| formula | symmetry | case | measured | method | remark | result |
|---|---|---|---|---|---|---|
| monoclinic Mg2CdZn3S6 | Cm | Cl_S (next to 2 Cd and 2 Zn), 1 in 12 | - | DFT-r2SCAN | - | lattice constant a 20.89 Å; lattice constant b 3.863 Å; lattice constant c 6.465 Å; mean distance from the doped site to its 4 nearest neighbours 2.580 Å; change in volume per atom 1.056 % |
| Ti4As3 | I-43d | Mn substituting for Ti, 1 in 16 | - | DFT-r2SCAN | - | lattice constant a 7.669 Å; mean distance from the doped site to its 9 nearest neighbours 2.732 Å; change in volume per atom 0.291 % |
| Nb3Br8 (triniobium octabromide) | - | W_Nb in a sheet, 1 in 9 | - | DFT-r2SCAN | - | lattice constant a 7.101 Å; height between the outermost atoms 3.820 Å; mean distance from the doped site to its 8 nearest neighbours 2.655 Å; change in area per atom -0.818 % |
| In3Ga3P4As2 | P1 | Ge substituting for As (site 1 of 2), 1 in 6 | - | DFT-r2SCAN | - | lattice constant a 4.043 Å; lattice constant b 8.183 Å; lattice constant c 9.127 Å; mean distance from the doped site to its 4 nearest neighbours 2.510 Å; change in volume per atom -0.063 % |
| AuSnAs | - | (11-20) film, about 8 Å thick (on the ordered crystal's own axes) | - | DFT-PBEsol | - | lattice constant a 4.864 Å; lattice constant b 6.764 Å; mean distance to the nearest neighbour 2.649 Å; height between the outermost atoms 5.745 Å |
| monoclinic Ir3RhSi4 | Pm | - | - | DFT-r2SCAN | - | lattice constant a 5.549 Å; lattice constant b 3.200 Å; lattice constant c 6.305 Å |
| monoclinic Co2PtAl4 | C2/m | - | - | DFT-r2SCAN | - | lattice constant a 7.074 Å; lattice constant b 4.078 Å; lattice constant c 6.929 Å; density 7.436 g/cm³; mean distance to the nearest neighbour 2.426 Å; mean distance from Co to its 11 nearest neighbours 2.579 Å |
| hexagonal BN (boron nitride) | P-6m2 | Au_B (site 1 of 2), 5.56% Au | - | r2SCAN+rVV10 | - | lattice constant a 2.515 Å; lattice constant c 6.980 Å; mean distance from the doped site to its 3 nearest neighbours 2.111 Å; change in volume per atom 8.532 % |
| 1T-SiTe2 | P-3m1 | - | - | r2SCAN+rVV10 | - | lattice constant a 3.783 Å; lattice constant c 6.758 Å |
| NbSn5 | Pmma | - | - | DFT-r2SCAN | - | lattice constant a 9.883 Å; lattice constant b 4.091 Å; lattice constant c 7.378 Å |
| trigonal AgZn7Ga4 | P-3m1 | - | - | DFT-r2SCAN | - | lattice constant a 2.835 Å; lattice constant c 26.88 Å |
| W7Mo5 | Cmmm | - | - | DFT-r2SCAN | - | lattice constant a 6.327 Å; lattice constant b 18.94 Å; lattice constant c 3.164 Å |
| VMnFeCo | F-43m | - | - | DFT-r2SCAN | doubtful | lattice constant a 5.823 Å |
| Sc3SnN2 | P63/mmc | O substituting for N, 1 in 12 | - | DFT-r2SCAN | - | lattice constant a 3.259 Å; lattice constant c 19.51 Å; mean distance from the doped site to its 6 nearest neighbours 2.277 Å; change in volume per atom -0.211 % |
| orthorhombic Na2UTeO7 | Ama2 | Ca_Na (8-fold site), 1 in 8 | - | DFT-PBEsol | - | lattice constant a 7.580 Å; lattice constant b 10.40 Å; lattice constant c 7.503 Å; mean distance from the doped site to its 8 nearest neighbours 2.555 Å; change in volume per atom -0.522 % |
| zircon scandium orthovanadate | - | - | a = 6.779, c = 6.132 Å (powder X-ray diffraction), density 3600 kg/m³ | DFT-HSE06 | - | lattice constant a 6.787 Å; lattice constant c 6.109 Å; density 3.774 g/cm³; mean distance to the nearest neighbour 1.768 Å; mean distance from V to its 4 nearest neighbours 1.694 Å |
| orthorhombic SrCaMnSe3 | Cmcm | I_Se (6-fold site), 1 in 18 | - | DFT-r2SCAN | not the ground state | lattice constant a 4.201 Å; lattice constant b 13.89 Å; lattice constant c 11.24 Å; mean distance from the doped site to its 2 nearest neighbours 2.873 Å; change in volume per atom 1.679 % |
| copper(II) molybdate-III | P-1 | F_O (next to 1 Cu and 1 Mo), 1 in 16 | - | DFT-r2SCAN | not the ground state | lattice constant a 4.672 Å; lattice constant b 4.875 Å; lattice constant c 5.830 Å; mean distance from the doped site to its 2 nearest neighbours 2.024 Å; change in volume per atom -1.102 % |
| In4Al3Sb7 | Cm | - | - | DFT-r2SCAN | - | lattice constant a 19.69 Å; lattice constant b 4.518 Å; lattice constant c 11.05 Å |
| Np4SO3 | Pm-3m | Se substituting for S, 1 in 4 | - | DFT-PBEsol | - | lattice constant a 4.989 Å; mean distance from the doped site to its 6 nearest neighbours 2.552 Å; change in volume per atom 1.710 % |
| Y4Pd3Cu | Pmm2 | La substituting for Y (next to 7 Pd), 1 in 16 | - | DFT-r2SCAN | - | lattice constant a 3.775 Å; lattice constant b 4.532 Å; lattice constant c 10.47 Å; mean distance from the doped site to its 7 nearest neighbours 3.047 Å; change in volume per atom 0.892 % |
| IrO2 | P42/mnm | Re substituting for Ir, 1 in 8 | - | DFT-r2SCAN | - | lattice constant a 4.504 Å; lattice constant c 3.159 Å; mean distance from the doped site to its 6 nearest neighbours 1.947 Å; change in volume per atom 0.634 % |
| trigonal Hf3Au2CuAl3 | P31m | - | - | DFT-r2SCAN | - | lattice constant a 6.736 Å; lattice constant c 4.010 Å |
| tetragonal Sr2SnO4 (distrontium stannate) | P42/ncm | Ru_Sn, 1 in 4 | - | DFT-r2SCAN | - | lattice constant a 5.745 Å; lattice constant c 12.44 Å; mean distance from the doped site to its 6 nearest neighbours 2.006 Å; change in volume per atom -1.485 % |
| 2H-BaNiO3 | P63/mmc | Be substituting for Ni, 1 in 6 | - | DFT-r2SCAN | - | lattice constant a 5.683 Å; lattice constant c 4.680 Å; change in volume per atom -0.953 % |
| TiTa6W5 | Immm | - | - | DFT-r2SCAN | - | lattice constant a 4.561 Å; lattice constant b 6.470 Å; lattice constant c 13.73 Å |
| monoclinic ZrS3 (zirconium trisulphide) | P21/m | Rh_Zr, 1 in 8 | - | r2SCAN+rVV10 | - | lattice constant a 5.063 Å; lattice constant b 3.662 Å; lattice constant c 9.157 Å; mean distance from the doped site to its 8 nearest neighbours 2.689 Å; change in volume per atom 0.858 % |
| Cs2Na3LiAs2 | Pm | - | - | DFT-r2SCAN | - | lattice constant a 7.164 Å; lattice constant b 4.974 Å; lattice constant c 7.250 Å |
| NiHgF6 | R-3 | - | - | DFT-r2SCAN | - | lattice constant a 4.985 Å; lattice constant c 13.98 Å |
| full-Heusler MnCo2Ge | - | Pt_Mn, 1 in 8 | - | DFT-PBEsol | - | lattice constant a 5.684 Å; mean distance from the doped site to its 8 nearest neighbours 2.489 Å; change in volume per atom 1.667 % |
| trigonal Ta4Nb2C3 | P31m | - | - | DFT-r2SCAN | - | lattice constant a 5.401 Å; lattice constant c 4.954 Å |
| triclinic Ag2W2O7 (silver pyrotungstate) | P-1 | Pb_Ag (site 1 of 2), 1 in 8 | - | DFT-r2SCAN | - | lattice constant a 6.005 Å; lattice constant b 7.077 Å; lattice constant c 7.768 Å; mean distance from the doped site to its 3 nearest neighbours 2.395 Å; change in volume per atom 0.988 % |